## Co$_2$Pd$_2$Ni$_3$ (No. 44)
PBEsol results
bulk modulus: 219 GPa

## MgCd$_2$Hg$_4$Te$_7$ (No. 1), Ag on the Hg site (Ag$_{Hg}$) (site 2 of 4), 1 out of 8
rev-vdW-DF2 results
calculated gap between filled and empty levels: 0.000 eV

## Pb$_3$CdS$_2$Te$_2$ (No. 6)
PET-OMAD-S (machine-learned potential) results
energy of formation: -0.4 eV per atom

## Zr$_3$S$_3$Se$_2$Te (No. 156)
TM results
remark: doubtful: it includes the strain energy of another functional's geometry
energy of formation: -1.4 eV per atom

## Ge$_3$N$_4$ (germanium(IV) nitride) (No. 141), Nb on the Ge site (Nb$_{Ge}$) (4-fold site), 1 out of 12
TM results
remark: doubtful: the moment doesn't fit the electron count, so bands are partly filled on this k-mesh
net spin moment of the cell: 0.750 μB
largest spin moment on one atom: 0.460 μB

## Sc$_5$Al$_3$ (No. 12), Ge on the Al site (Ge$_{Al}$) (next to 12 Sc), 1 out of 12
r2SCAN results
lattice constant a: 6.105 Å
lattice constant b: 6.106 Å
lattice constant c: 9.306 Å
mean distance from the doped site to its 12 nearest neighbours: 3.137 Å
change in volume per atom: -0.644 %

## (11$\bar{2}$0)-oriented Hf$_3$NbAl$_2$C$_2$ surface (No. 156), 6.4 Å thick film
PBEsol results
calculated band gap: 0.0 eV

## TiPt$_3$Se$_8$ (No. 10)
r2SCAN-L results
density of states within about 0.4 eV of the Fermi level: 0.285 states/eV per atom

## Y2Ir3Ga (R-3m)
HSE06 results
density of states within about 0.4 eV of the Fermi level: 0.444 states/eV per atom

## Ta5Co (C2/m), (100) surface, 19.2 Å film
HSE06 results
remark: doubtful: the cells may be in different spin or electronic states, so their differences needn't come from the stated change
density of states within about 0.2 eV of the Fermi level: 0.597 states/eV per atom

## (101)-oriented Hf$_5$RhSb$_2$ surface (No. 140), 12.2 Å thick film
HSE06 results
calculated band gap: 0.0 eV

## Hf3Rh2CuGaAl2 (Amm2), (010) surface, 12.4 Å film
PBEsol results
work function: 4.2 eV

## Sb$_3$AsTe$_3$ (No. 12), neutral Li interstitial (Li$_{i}$), 42-atom supercell, referenced to the pure elements
r2SCAN results
remark: doubtful: it includes the strain energy of another functional's geometry
defect formation energy: -0.7 eV

## Ba2YSnO6 (Fm-3m, #225)
HSE06 results
density of states within about 0.4 eV of the Fermi level: 0.616 states/eV per atom

## CrGaB$_2$O$_6$ (No. 148), N on the O site (N$_{O}$), 1 out of 24
HSE06 results
remark: doubtful
calculated widest gap near the Fermi level: 3.065 eV
calculated gap between filled and empty levels: 3.065 eV
net spin moment of the cell: 11 μB
largest spin moment on one atom: 2.888 μB

## CrP, (100) film, about 9 Å thick
PBEsol results
density of states within about 0.2 eV of the Fermi level: 0.746 states/eV per atom
spin polarisation near the Fermi level: 20.12 %
largest spin moment on one atom: 2.564 μB

## (100)-oriented TaMnPt$_2$ surface (No. 139), 3.9 Å thick film
r2SCAN results
work function: 4.7 eV

## Te$_4$O$_9$ (No. 148), Ag on the Te site (Ag$_{Te}$) (6-fold site), 1 out of 8
MACE-MPA-0+D3(BJ) (machine-learned potential) results
substitution energy: 6.8 eV

## La2RhNiB2N2 (P-4m2), Al substituting for B, 25% Al
HSE06 results
density of states within about 0.4 eV of the Fermi level: 0.263 states/eV per atom

## ordered CdS$_{0.2}$Se$_{0.6}$Te$_{0.2}$ (No. 160)
r2SCAN results
volume: 29 Å³ per atom

## UAsS (P4/nmm), (100) surface, 3.8 Å film
r2SCAN results
remark: doubtful
work function: 5.2 eV

## Fe$_7$GaN$_2$ (No. 225), neutral Fe vacancy (V$_{Fe}$) (12-fold site), cell size N$_{atoms}$ = 40
r2SCAN+rVV10 results
remark: doubtful
net spin moment of the cell: 66.98 μB

## Hf$_5$Ga$_3$ (No. 193)
r2SCAN results
lattice constant a: 7.942 Å
lattice constant c: 5.675 Å
lab value: a = 7.96, c = 5.678 Å (powder X-ray diffraction)

## Ti$_2$Si$_2$MoC$_5$ (No. 160), Ga on the Si site (Ga$_{Si}$) (site 2 of 2), 1 out of 8
HSE12s results
density of states within about 0.4 eV of the Fermi level: 0.231 states/eV per atom

## Rb$_2$GeClBr$_3$ (No. 71)
PBEsol results
bulk modulus: 20 GPa

## AgBiF$_4$ (No. 109), Sn on the Bi site (Sn$_{Bi}$), 1 out of 4
AM05 results
remark: doubtful
net spin moment of the cell: 0.327 μB
largest spin moment on one atom: 0.125 μB

## Mo$_6$Co (No. 139)
r2SCAN results
lattice constant a: 3.144 Å
lattice constant c: 21.37 Å
density: 9.978 g/cm³
mean distance to the nearest neighbour: 2.681 Å
mean distance from Mo to its 8 nearest neighbours: 2.705 Å

## Fe5Co4Ni (P4/m)
PBEsol results
bulk modulus: 216 GPa

## Ti$_{12}$Al$_6$CN$_5$ (No. 162)
PBEsol results
volume: 13 Å³ per atom

## (110)-oriented BaIr$_8$P$_4$ surface (No. 87), 14.6 Å thick film
r2SCAN results
mean distance to the nearest neighbour: 2.350 Å
distance between the film's outermost nuclei: 12.85 Å
shortest distance between two atoms: 2.218 Å

## ordered RuGe$_{0.5}$Sn$_{0.5}$ (No. 123)
v2-sregTM results
density of states within about 0.2 eV of the Fermi level: 0.219 states/eV per atom
mean Fermi velocity: 6.055 10⁵ m/s

## (001)-oriented Ti$_5$Nb$_2$ surface (No. 15), 10.7 Å thick film
MACE-MPA-0 (machine-learned potential) results
remark: doubtful: the cells may differ in a second way, such as a distortion that only some of them made, so their differences needn't come from the stated change
surface energy: 1.9 J/m²